Simulation summary

| crystal | symmetry | case | theory | remark | result | experimental value |
|---|---|---|---|---|---|---|
| cubic TeZn | - | (111) biaxial strain, ε = +2% | PET-OMat-S+D3(BJ) (machine-learned potential) | - | cell volume per atom 28.9 Å^3/atom | unstrained TeZn (F-43m): volume = 28.22 Å³/atom (diffraction) |
| O9Te2V2 | #43 | (001) biaxial strain, ε = -1.5% | PBEsol | - | lattice constant a 6.651 Å; unit-cell parameter b 27.58 Å; length of lattice vector c 7.126 Å; mass density 5.092 g/cc; average nearest-neighbor distance ⟨d_NN⟩ 1.788 Å; shortest Te–neighbor distance in the first coordination shell 1.899 Å | O9Te2V2 (Fdd2): a = 6.794, b = 28.01, c = 7.218 Å (diffraction, on the paper's own axes) |
| Ga2Gd3Rh2 | #57 | - | PBE+U | - | ΔE_f -0.76 eV atom⁻¹ | - |
| Fe6O8Pb | #139 | - | r2SCAN | - | net magnetization 0.00 μB per atom | - |
| Bi2SeTe | #156 | - | PBE0@PBE | doubtful: the step to a band edge, which was taken from another method's bands, may not hold here | computed direct band gap 0.894 eV | - |
| alpha-GeSe | Pnma | - | LDA | - | computed direct band gap 0.580 eV | smallest direct gap = 1.21 eV (orthorhombic layered, 300 K, photoreflectance) |
| PtReSe4 | P3m1 | at 0.5 GPa | LDA | - | net magnetization 0.15 μB per atom | - |
| Si2CGe | P3m1 | - | r2SCAN | - | cell volume per atom 15.2 Å^3/atom | - |
| NbP | #187 | - | PBEsol | - | mass density 6.598 g/cc; average nearest-neighbor distance ⟨d_NN⟩ 2.524 Å; lattice constant a 3.293 Å; length of lattice vector c 3.321 Å; average of the 6 shortest interatomic distances from the Nb site 2.524 Å | NbP (β, I41md): density = 6.48 g/cm³ |
| GaNbO4 | #26 | - | PBE | - | m_h* (harmonic average over directions) 2.422 m0 | - |
| anatase (O2Ti) | - | uniaxial strain ∥ [110]: +1% | PBE | - | lowest optical phonon frequency at Γ (imaginary shown as negative) 106.7 cm^-1 | - |
| Sr3ScNiO6 | R-3c | - | PBE+U | - | lattice constant a 9.761 Å; length of lattice vector c 10.96 Å | a = 9.659, c = 10.855 Å (powder XRD) |
| anatase-type O2Sn | - | - | PET-OMat-S (machine-learned potential) | - | cell volume per atom 14.2 Å^3/atom | O2Sn (P42/mnm): volume = 11.91 Å³/atom (diffraction) |
| SiGeO4 | Cmmm | - | PBEsol | - | cell volume per atom 8.8 Å^3/atom | - |
| LaNbO4 | P-4m2 | - | revPBE | doubtful | electron band mass 0.69 m0 | - |
| LiCa2Co3O6 | Fmmm | - | PBE+U | - | largest atomic spin magnetic moment 1.310 Bohr magnetons | - |